{"formula": "Hf2AlKO6", "sg": "Amm2", "xc": "DFT (PBEsol)", "remark": "doubtful", "formation energy [eV per atom]": -2.91}
{"formula": "ReTe2", "sg": "P63/mmc", "xc": "MACE-MPA-0 (machine-learned potential)", "remark": "doubtful: it includes the strain energy of another functional's geometry", "formation energy [eV per atom]": 0.22}
{"formula": "GaAlP2", "sg": "P-4m2", "xc": "DFT (PBEsol)", "formation energy [eV per atom]": -0.49}
{"formula": "Hf2Zr2SnS10", "sg": "R-3m", "xc": "DFT (PBEsol)", "formation energy [eV per atom]": -1.12}
{"formula": "GaAlSc2N4", "sg": "P4/mmm", "xc": "DFT (PBEsol)", "remark": "doubtful: it includes the strain energy of another functional's geometry", "formation energy [eV per atom]": -1.29}
{"formula": "ordered InP0.8As0.2", "sg": "Imm2", "xc": "DFT (PBE)", "formation energy [eV per atom]": -0.24}
{"formula": "TaSiC2", "sg": "P63mc", "xc": "DFT (PBEsol)", "formation energy [eV per atom]": 0.09}
{"formula": "Li2H2PCl", "sg": "Pm", "xc": "vdW-DF", "remark": "doubtful: it includes the strain energy of another functional's geometry", "formation energy [eV per atom]": -0.74}
{"formula": "MgZnSe2", "sg": "P3m1", "xc": "LAK", "remark": "doubtful: it includes the strain energy of another functional's geometry", "formation energy [eV per atom]": -1.16}
{"formula": "V3Ta2Si", "sg": "P63/mmc", "xc": "DFT (PBE)", "formation energy [eV per atom]": -0.34}
{"formula": "Gd3Ag2Cd6", "sg": "Im-3m", "xc": "PBE+U", "formation energy [eV per atom]": -0.19}
{"formula": "LiCs2SbBr6", "sg": "Amm2", "xc": "PET-MAD-S 1.6 (machine-learned potential)", "formation energy [eV per atom]": -1.56}
{"formula": "PtGeO2", "sg": "P4mm", "xc": "DFT-LDA", "remark": "doubtful: it includes the strain energy of another functional's geometry", "formation energy [eV per atom]": -0.76}
{"formula": "ordered MoS0.25Te1.75", "sg": "Cm", "xc": "r2SCAN meta-GGA", "remark": "doubtful: it includes the strain energy of another functional's geometry", "formation energy [eV per atom]": -0.36}
{"formula": "In3PAs2", "sg": "C2", "case": "C2 order with 56% unlike pairs", "xc": "DFT (PBE)", "formation energy [eV per atom]": -0.24}
{"formula": "ZrSrO3", "sg": "Imma", "observed": "ZrSrO3 (Pnma): formation enthalpy -1767.3 kJ/mol (298 K)", "xc": "PW91", "remark": "doubtful: it includes the strain energy of another functional's geometry", "formation energy [eV per atom]": -3.48}
{"formula": "TaYO4", "sg": "Cmmm", "observed": "TaYO4 (M' monoclinic, P2/c): formation enthalpy -2067 kJ/mol (powder, 298 K, oxide melt solution calorimetry with literature oxide enthalpies)", "xc": "DFT (PBE)", "formation energy [eV per atom]": -3.16}
{"formula": "AuIn", "sg": "P4/mmm", "observed": "AuIn (phase not stated): formation enthalpy -10.8 kcal/mol (298.15 K)", "xc": "PET-OMat-S (machine-learned potential)", "formation energy [eV per atom]": -0.13}
{"formula": "Pb3Zn", "sg": "P63/mmc", "xc": "DFT (PBE)", "formation energy [eV per atom]": 0.12}
{"formula": "wurtzite-derived ZnSiN2", "xc": "PET-MAD-S 1.6 (machine-learned potential)", "formation energy [eV per atom]": -1.00}
{"formula": "Nb3S5Se", "case": "isolated sheet", "xc": "DFT (PBEsol)", "formation energy [eV per atom]": -1.08}
{"formula": "ordered Sn0.5Si0.5Se2", "sg": "P-3m1", "xc": "DFT-LDA", "remark": "doubtful", "formation energy [eV per atom]": 0.37}
{"formula": "Al4B4N5As3", "sg": "P3m1", "xc": "DFT (PBE)", "formation energy [eV per atom]": -0.32}
{"formula": "FeHf10Sb5", "sg": "I422", "xc": "DFT (PBE)", "formation energy [eV per atom]": -0.45}